Simulation summary

Formula & Space group & System & Functional & Remark & Result & measured \\
\hline
hexagonal close-packed zinc metal & - & - & MACE-MPA-0 (machine-learned potential) & - & V/N 15.2 Å3/atom & volume = 15.21 Å³/atom (diffraction) \\
La2ScInO6 & C2/m & - & r2SCAN meta-GGA & doubtful & orientationally averaged effective hole mass (harmonic average) 1.364 m_0 & - \\
rock-salt nickelous oxide & - & spins alternating (001) planes & DFT (PBEsol) & - & calculated band-gap energy 0.00 eV & NiO (rock salt, Fm-3m): band gap = 3.7 eV \\
CoIrMnGe & F$\bar{4}$3m & - & HSE06 hybrid DFT & - & calculated band-gap energy 0.00 eV & - \\